crystal	symmetry	case	functional	remark	result	observed
Ni2GeSi(100) surface	Pmn21	5.1 Å film	DFT (PBE)	-	average nearest-neighbour interatomic distance 2.287 Å; geometric slab thickness excluding atomic radii 3.353 Å; min. internuclear distance 2.243 Å	-
HfSnS2Se2	P2/m	ultrathin sheet, 2 layers	HSEsol	doubtful: the run may have ended in a false, metastable or unconverged electronic or spin state	calculated energy band gap 0.00 eV	-
GaAlN2(100) surface	Pmn21	9.5 Å film	HSE06@PBE	-	E_vac − E_CBM 3.20 eV	-
HfPt2S6	P-31m	-	SCAN	doubtful: it includes the strain energy of another functional's geometry	enthalpy of formation -0.88 eV/atom	-
Sc8Cu3AgAl4	Pm-3m	-	DFT-LDA	-	D_calc 4.471 g/cm^3; average nearest-neighbour interatomic distance 2.822 Å; a-axis length 6.577 Å; mean nearest-neighbour (NN) distance of copper for a coordination number of 8 2.831 Å; mean nearest-neighbour (NN) distance of silver for a coordination number of 8 2.901 Å	-
Ir2Pd3(001) surface	Immm	20.3 Å film	DFT (PBEsol)	-	average nearest-neighbour interatomic distance 2.667 Å; geometric slab thickness excluding atomic radii 18.82 Å; min. internuclear distance 2.631 Å	-
Bi2Sb2SeTe5	C2/m	ultrathin sheet, 1 layer	HSE06@PBE	-	calculated energy band gap 1.08 eV	-
HgSO4	Pmn21	ultrathin sheet, 1 layer	revPBE+D3(BJ)	-	E_vac − E_CBM 4.96 eV	-
Be3Ni(100) surface	I4/mmm	7.8 Å film	DFT (PBE)	-	calculated energy band gap 0.00 eV	-
HfTi2N3	P-3m1	-	MACE-MPA-0 (machine-learned potential)	-	compression modulus 255 GPa	-
Hf2Ni2Al	P4/mbm	(100) surface, 10.5 Å film	DFT (PBE)	-	electronic density of states near the Fermi level (within about 0.2 eV) 0.828 states/eV per atom	-
PdIrCo6	Pmm2	-	DFT (r2SCAN)	doubtful: it includes the strain energy of another functional's geometry	mixing enthalpy with respect to P-6m2 IrCo3 and P-6m2 PdCo3 24.11 meV per atom	-
Sn4Se7S	P1	-	PBE0	-	calculated energy band gap 2.75 eV	-
beta-Ga2O3	C2/m	(110) surface, 12.0 Å film	HSE06@PBE	-	calculated minimum vertical band gap 3.455 eV	bulk Ga2O3 (β, C2/m): smallest direct gap 4.9 eV (ARPES)
BaTi2As2O	P4/mmm	-	DFT (PBEsol)	-	electronic density of states near the Fermi level (within about 0.4 eV) 0.601 states/eV per atom	-
cubic perovskite BaTiO3	-	-	DFT (PBEsol)	-	mean atomic volume 12.7 Å3/atom	volume 12.86 Å³/atom (diffraction)
m-HfO2(010) surface	-	5.2 Å film	DFT (PBE)	-	E_vac − E_CBM 1.74 eV	HfO2 (phase not stated): electron affinity 2.5 eV
CaY2Te3Se	Pm	-	PW91	-	calculated energy band gap 0.41 eV	-
CsScCl3	P63/mmc	neutral Sc vacancy, 30-atom cell, from the pure elements	DFT (PBE)	-	E_form -0.70 eV	-
In3AlN4(11-20) surface	P3m1	5.1 Å film	HSE06@PBE	-	E_vac − E_CBM 4.53 eV	-
Sb2Te3	R-3m	ultrathin sheet, 2 layers	DFT (PBE)	-	calculated minimum vertical band gap 0.426 eV	-
Al2AsP	P-4m2	neutral arsenic vacancy, 32-atom cell	DFT (PBE)	-	total spin magnetic moment of the cell 0.926 Bohr magnetons; highest spin magnetic moment among all atomic sites 0.040 Bohr magnetons	-
β-CuCl(10-10) surface	-	12.9 Å film	DFT (PBEsol)	-	ionization potential 5.37 eV	-
W2SeTe3	Pm	ultrathin sheet, 1 layer	optB88-vdW	doubtful	E_vac − E_CBM 4.53 eV	-
BiSbS3	C2/m	ultrathin sheet, 1 layer	PBEsol+D3	-	effective mass of electrons 0.15 mₑ	-
PtNiGeSi(010) surface	P21/m	3.5 Å film	DFT (PBEsol)	-	electronic density of states near the Fermi level (within about 0.2 eV) 0.497 states/eV per atom	-
Ta5NbN6(10-10) surface	P-62m	4.5 Å film	rev-vdW-DF2	-	calculated energy band gap 0.00 eV	-
Ga2TeSe	R3m	-	PET-OMat-S+D3(BJ) (machine-learned potential)	-	enthalpy of formation -0.41 eV/atom	-
CoFe	Pm-3m	-	DFT (PBEsol)	-	total magnetic moment per atom 2.21 μB/atom	saturation moment per atom 2.35 μB (CuZn type, 0 K, ordered state)
MgSn2O5(001) surface	Cmcm	10.2 Å film	DFT (PBEsol)	-	ionization potential 6.62 eV	-
PtBi2	I4/mmm	-	DFT (PBEsol)	without LO-TO splitting	highest-frequency Γ mode without LO–TO splitting 97 cm⁻¹	-
Zr2NbMoC4	C2/m	-	DFT (PBE)	-	a-axis length 10.73 Å; unit-cell parameter b 3.212 Å; unit-cell parameter c 5.565 Å; D_calc 7.373 g/cm^3; average nearest-neighbour interatomic distance 2.252 Å; lattice parameter β (conventional cell) 99.90 degrees	-